DFT results

PET-OMat-S (machine-learned potential) gives Ni3Al5 (space group C2/m) (+1.5% biaxial strain in the (001) plane) a volume of 14 Å³/atom.
HSE06 gives Ag₄Cd₄Bi (space group I4/mmm) a volume of 21 Å³/atom.
r2SCAN gives CoPtAs (space group P4/nmm) a volume of 14 Å³/atom.
PET-OMAD-S (machine-learned potential) gives Y5P4Sb (space group R-3m) (-1.5% biaxial strain in the (10-10) plane) a volume of 23 Å³/atom.
Measurements on C6H6O4 (P21) at ambient pressure find a volume of 9.73 Å³/atom (173 K, diffraction). rVV10 gives C₆H₆O₄ (space group P2₁) (at 1 GPa) a volume of 9 Å³/atom.
r2SCAN predicts that SrGeS₂ (space group P4/mmm) has a volume of 24 Å³/atom.
r2SCAN gives lutetium niobate (space group P2/c) a volume of 12 Å³/atom.
Measurements on unstrained Mo4GaTe4Se4 (F-43m) find a volume of 23.03 Å³/atom (diffraction). PBEsol predicts that Mo₄GaTe₄Se₄ (space group F-43m) (-0.75% biaxial strain in the (001) plane) has a volume of 23 Å³/atom.
BEEF-vdW predicts that InB₄N₂P₃ (space group R3m) has a volume of 12 Å³/atom.
PET-OMAD-S+D3(BJ) (machine-learned potential) predicts that Ga₇AlTeSe₇ (space group P3m1) has a volume of 24 Å³/atom.
HSE06 gives Pd₅Sn (space group Pmmn) a volume of 16 Å³/atom.
Experimentally, ZrMo2O8 (C2/c) has a volume of 13.00 Å³/atom (diffraction). r2SCAN+D3(BJ) gives zirconium molybdate (space group C2/m) a volume of 15 Å³/atom.
PBEsol gives Zn₂In₂GaGe (space group P1) (-0.8% biaxial strain in the (001) plane) a volume of 19 Å³/atom.
HSE06 gives ZnGa2SnO6 (space group R3) (+3% uniaxial strain along [11-20]) a volume of 11 Å³/atom.
MACE-MPA-0 (machine-learned potential) predicts that Mn2Fe3Ni5 (space group P4/mmm) has a volume of 12 Å³/atom.
Measurements on unstrained SnSb2Te4 (R-3m) find a volume of 31.94 Å³/atom (diffraction). r2SCAN+rVV10 gives SnSb₂Te₄ (space group R-3m) (-1.5% uniaxial strain along [1-100]) a volume of 33 Å³/atom.